SrSe2F10 (C2/c), (100) slab, F-terminated, with F and Se beneath, from the bulk band edges; r²SCAN+rVV10; ionization energy 8.38 eV
dimolybdenum nitride (I41/amd), dilute Fe solute; DFT-r2SCAN (remark: it replaces Mo); heat of solution at saturation 0.53 eV; change of volume -2.1 Å³ per solute atom; solute moment 2.9 μB
4H-carborundum (P63mc), pair made of silicon-site magnesium and a silicon monovacancy; DFT-HSE06 (remark: Mg_Si–v_Si(-3) can rearrange into a lower defect; Mg_Si–v_Si(-4) may not be converged; Mg_Si–v_Si can rearrange into a lower defect); transition level above valence band (-3/-4) 3.00 eV; transition level below conduction band (-3/-4) 0.14 eV
lutetium nickelate (P21/c), (111) slab, terminated by 3 O, with O beneath; DFT-r2SCAN; work function 5.92 eV
Y2Pd2Cu15 (R-3m), neutral copper monovacancy, site 18f at 0.3 0 0, Cu-rich; DFT-r2SCAN; formation energy 0.94 eV
α-tungsten monocarbide, dilute Ru solute; DFT-r2SCAN (remark: it replaces W; with a chemical potential of -0.35 eV for the replaced atom); heat of solution from its element 0.83 eV
aurous iodide (P42/ncm), (101) slab, terminated by a half layer of Au, with I beneath; r²SCAN+rVV10; tensile surface stress averaged over directions -0.4 N/m
sillenite-type Bi12GeO20; DFT-r2SCAN; volume 16.0 Å³/atom; vs measured: volume = 15.82 Å³/atom (diffraction)
Bi2S1.875Se1.125 (Pnma), random alloy; DFT-HSE06; theoretical band gap with spin-orbit coupling 1.34 eV; theoretical least direct gap 1.86 eV; theoretical gap bowing 0.21 eV
CaScO(AsO4) (C2/c), (110) slab, O-terminated, with CaOAs beneath, from the bulk band edges; DFT-r2SCAN; electron affinity 3.55 eV
CsWCl6 (C2/c), (111) surface, ending in Cl over Cl, Cl, Cl and Cs, from the bulk band edges; DFT-HSE06; ionization energy 6.50 eV
LiSrBS3 (Pnma), (100) surface, ending in half a plane of Li over S; DFT-r2SCAN; filled surface states above valence top 0.21 eV; tensile surface stress averaged over directions 0.3 N/m
Ca0.9Ba0.1WO4 (I41/a), random alloy; DFT-r2SCAN; formation energy -2.87 eV/atom
o-hafnium dioxide (Pca21), hafnium-site silicon; r²SCAN with HSE06 band edges (remark: further charges may be stable); emission width at 300 K (hole capture at charge -1) 0.87 eV
Ba2InSbSe5 (Cmc21), (010) slab, Se-terminated, with Se beneath; r²SCAN+rVV10; surface energy 0.58 J/m2
Sb2Te2S (R-3m), interstitial Te; DD-RSH-CAM; transition level above valence band (+2/0) 0.00 eV; transition level below conduction band (+2/0) 0.31 eV